Calculated properties

HSE06 gives Bi₃InS₆ [R3m, rhombohedral] a calculated min. direct gap of 1.46 eV and a calculated band gap with SOC of 0.82 eV.
r²SCAN+rVV10 predicts that Cs₄Cu₃AuSi₄S₁₂ [C2, monoclinic] has a density of 3.61 g/cm³, a decomposition energy (negative if stable) of 47 meV per atom and a cohesion energy of 4.07 eV per atom.
r2SCAN gives TaNiB₂ [I4₁/amd, tetragonal] (remark: the magnetic order is undecided) a net magnetic moment μ of 0.0 μB/atom.
r2SCAN predicts that BaCo₂Si₂ [I4/mmm, tetragonal] has a bulk modulus K of 78 GPa.
Measurements on GeS2 (I-42d) find a volume of 22.88 Å³/atom (diffraction). HSE06 gives GeS₂ [I4̄2d, tetragonal] a mean atomic volume of 25 A^3/atom.
r2SCAN predicts that Mg₆ScZr₅N₁₂ [P2/m, monoclinic] has a G of 124 GPa and an elastic modulus (E) of 304 GPa.
r²SCAN+rVV10 predicts that the (111) surface of LiInHfZrS6 [C2] has a surface energy per unit area of 0.6 J/m^2.
r2SCAN gives Ba₃Zr₃O₈ [P4/mmm, tetragonal] a G of 83 GPa and an elastic modulus (E) of 204 GPa.
Experimentally, LiGaO2 (Pna21) has a volume of 10.75 Å³/atom (diffraction). r2SCAN gives LiGaO₂ [I4₁/amd, tetragonal] a mean atomic volume of 9 A^3/atom.
r2SCAN predicts that TiNbO₃(PO₄) [Pc, monoclinic] has a net magnetic moment μ of 0.0 μB/atom.
DD-RSH-CAM with spin-orbit coupling gives Zn₄GeTe₅ [P3m1, trigonal] a calculated bandgap energy of 1.6 eV.
G0W0 from r²SCAN gives CsLiO [P21/c] a calculated electronic energy gap E_g in the G0W0 approximation of 4.62 eV.
HSE06 gives AgZnSiO2(BO3) [I-4] a calculated min. direct gap of 3.91 eV.
r2SCAN gives BaO [P4/nmm, tetragonal] a mean atomic volume of 20 A^3/atom.
r2SCAN gives the (001) surface of Mg3Pd20Si6 [I4/mmm] (remark: on the Pd side of (001), with the saddle 0.08 eV below the gas) a H₂ dissociation barrier starting from the gas-phase molecule at the r2SCAN level of 0 eV.
r²SCAN+rVV10 predicts that a neutral S vacancy in Li5GaAs2S [I-4m2] has a vacancy-induced change in total magnetic moment of 0.00 μB.